Simulation summary

With MACE-MPA-0 (machine-learned potential), we obtain for Ti3ReNi2 intermetallic [#123] a lowest Γ-point phonon frequency excluding acoustic modes (imaginary reported as negative) of 74.83 cm^-1.

Calculations on Na2PdC2 [P-3m1] (-3.6% uniaxial strain along [0001], other dimensions held) with hybrid DFT (HSE06) yield an average nearest-neighbor distance of 1.930 Å, a distance from palladium to the closest atom in its first coordination shell of 1.912 Å and a maximum first-shell Pd–neighbour separation r_max of 1.912 Å.

Calculations on Ga2BP3 [#156] (-1.2% strain applied along the [0001] axis) with PBEsol on HSE06 bands+SOC yield an electron mobility averaged over all directions at 300 K of 127.0 cm2/V·s, a longitudinal electron mobility (parallel to stress, 300 K) of 65.93 cm2/V·s, a μn (⊥ stress, avg., 300 K) of 157.5 cm2/V·s, a hole mobility μh at 300 K (averaged over directions) of 482.3 cm2/V·s, a 300 K mobility of holes in the loading direction of 228.6 cm2/V·s and an average μh normal to the stress axis at 300 K of 609.1 cm2/V·s.

With r2SCAN-L, we obtain for LiO (lithium oxide) [#136] (at 12 GPa) a calculated band gap of 3.33 eV. When LiO (P63/mmc) at ambient pressure is measured, the optical gap is 3.0 eV (powder, 295 K, UV/Vis diffuse reflectance).

Calculations on BaPt4Cd intermetallic [#216] (under biaxial strain of +2% in the (001) plane) with DFT-LDA yield a lowest Γ-point phonon frequency excluding acoustic modes (imaginary reported as negative) of 61.19 cm^-1.

With DFT (r2SCAN), we obtain for Zr2RuIn intermetallic [#123] (remark: without LO-TO splitting) a highest optical phonon frequency at Γ of 210 cm^-1.

With PET-OMat-S (machine-learned potential), we obtain for LiCd2GaS4 (lithium cadmium gallium sulfide) [#121] (under biaxial strain of -1.5% in the (001) plane) (remark: without LO-TO splitting) a highest optical phonon frequency at Γ of 339 cm^-1.

With SevenNet-0 (machine-learned potential), we obtain for MgCu2Se2 [P-3m1] (remark: without LO-TO splitting) a highest optical phonon frequency at Γ of 220 cm^-1.

Calculations on BeMgSe2 (beryllium magnesium selenide) [#5] with DD-RSH-CAM yield a calculated band gap of 4.34 eV.

Calculations on TaO (tantalum oxide) [#166] with vdW-DF3-opt1 (remark: without LO-TO splitting) yield a highest optical phonon frequency at Γ of 331 cm^-1.

Calculations on Y2NiZnSi2 (yttrium nickel zinc silicide) [#25] (at 7.5 GPa) with DFT (PBEsol) (remark: doubtful: it relaxed to a cell whose proportions differ from the given one's by over 8%) yield a mean density of states in a window of roughly ±0.2 eV centred on EF of 0.497 states/eV per atom.

With DFT (r2SCAN), we obtain for Na3Ba2CaP2Sb [Amm2] an orientationally averaged effective hole mass (harmonic average) of 0.449 mₑ, a highest zone-center phonon frequency of the computed cell of 221.3 cm^-1 and a formation energy referenced to the P-62m phases of Na3Ba3P2Sb and Na3Ca3P2Sb of 8.589 meV per atom.

With WC, we obtain for NiSiO3 [#148] a magnetic moment per atom of 0.40 μB per atom.

With r2SCAN+D4, we obtain for ordered Hg0.2Cd0.8Se [#160] an E_form of -0.64 eV atom⁻¹.

Calculations on AuAg4In intermetallic [#6] with optB88-vdW yield a mean density of states in a window of roughly ±0.4 eV centred on EF of 0.285 states/eV per atom.

With DFT (PBEsol), we obtain for CuSiAsTe [R3m] a volume per atom of 23.1 Å3/atom.